First-principles data

compound  space group  case  theory  remark  result  experiment
tetragonal CuTi$_2$Zr  No. 123  -  r²SCAN  -  room-temperature resistivity 70.9 μΩ cm  -
monoclinic AuP$_2$  No. 14  -  PET-MAD-S 1.6 (machine-learned potential)  -  bulk modulus K 82 GPa  -
CaZnGa2  Cmcm  -  WC  -  DOS within ~0.2 eV of E$_F$ 0.365 states/eV per atom  -
tetragonal Al$_2$RhTi  No. 139  at 4.5 GPa  HSE  -  magnetization M 0.31 μ_B/atom  -
cubic Sr$_3$SbBr$_3$  No. 221  -  PET-MAD-S 1.6 (machine-learned potential)  -  V/N 37.7 Å³/atom  -
WGe5C6  C222  at 3 GPa  HSEsol  -  V/N 11.9 Å³/atom  -
orthorhombic AgHS  No. 39  +1.5% biaxial strain in the (100) plane, other dimensions held  G0W0+BSE  -  refractive index at λ = 589 nm from the Bethe–Salpeter equation 2.387  -
tetragonal Ga$_2$PdCaGe  No. 107  -  DFT-LDA  -  calculated band-gap energy 0.00 eV  -
orthorhombic SnGaAu$_2$Sr  No. 44  -  GGA-PBEsol  -  DOS within ~0.2 eV of E$_F$ 0.450 states/eV per atom; Voigt–Reuss–Hill shear modulus 20.93 GPa; Young's modulus (Voigt–Reuss–Hill average) 57.15 GPa; ν$_{VRH}$ 0.365; polycrystalline longitudinal elastic wave velocity v$_l$ 3.156 km/s; transverse wave speed c$_T$ in a polycrystalline solid 1.454 km/s  -
Co2P2SeS  P21  -  r²SCAN  -  mean interatomic distance between selenium and its 4 nearest neighbouring atoms 2.330 Å; mean interatomic distance between sulfur and its 4 nearest neighbouring atoms 2.278 Å  -
alpha′-InAg$_3$  No. 221  +2.25% shear strain between [001] and [110]  r²SCAN  -  lowest optical phonon frequency at Γ (imaginary shown as negative) 88.42 cm-1  -
monoclinic FeC$_2$N$_2$S$_2$  No. 12  +0.75% uniaxial strain along [100]  PBEsol+DMFT  not the ground state  maximum long-time d-shell magnetic moment in the paramagnetic phase 3.764 μ_B; largest instantaneous d-electron local moment 3.806 μ_B  -
cubic GaAgFr$_2$F$_6$  No. 225  -  r²SCAN+D3(BJ)-ATM  -  average high-frequency dielectric constant 2.656; polarization-averaged long-wavelength refractive index 1.630; birefringence n$_∥$ − n$_⊥$ relative to the optic axis 0.000  -
Pb2SnS2Te  P3m1  -  r²SCAN  -  lattice constant a 4.320 Å; c-axis lattice parameter 10.60 Å; calculated density 7.029 g cm⁻³; mean nearest-neighbour distance 2.980 Å  -
monoclinic Cd$_3$PFI$_2$  No. 6  -  AM05  -  formation enthalpy -0.69 eV/atom  -
BaMnP  P4/nmm  -  GGA-PBEsol  -  bulk modulus K 36 GPa  -
tetragonal Rb$_4$SSe  No. 123  -  r²SCAN  without LO-TO splitting  highest phonon wavenumber at q = 0 (without LO–TO splitting) 159 cm-1  -
tetragonal RhNiSi$_4$  No. 123  -  GGA-PBEsol  doubtful  DOS within ~0.4 eV of E$_F$ 0.238 states/eV per atom  -
TiMoRu3Co3  P-4m2  -  SevenNet-0 (machine-learned potential)  -  formation enthalpy -0.11 eV/atom  -
rhombohedral AuSr$_2$O$_2$Br  No. 166  on the lattice of Ba2AuO2Br  RS-DDH  -  calculated band-gap energy 4.79 eV  -
Ba5P4  Cmce  +3% biaxial strain in the (001) plane  GGA-PBEsol  -  elastic strain energy 13.25 meV/atom; mean biaxial stress (tension positive) 2.169 GPa  -
triclinic SnCuF$_6$  No. 2  -1.5% uniaxial strain along [010]  r²SCAN+rVV10  -  magnetization M 0.12 μ_B/atom  -
cubic Al$_4$Ni$_3$Rh  No. 229  -  PET-OMat-S (machine-learned potential)  without LO-TO splitting  highest phonon wavenumber at q = 0 (without LO–TO splitting) 367 cm-1  -
rock-salt LaSe  Fm-3m  -  GGA-PBEsol  -  calculated density 6.634 g cm⁻³; mean nearest-neighbour distance 3.010 Å; lattice constant a 6.020 Å; ⟨d$_{NN}$⟩ (La site, 6-fold coordination) 3.010 Å  a = 6.067 Å (NaCl type (B1), powder, synchrotron x-ray diffraction)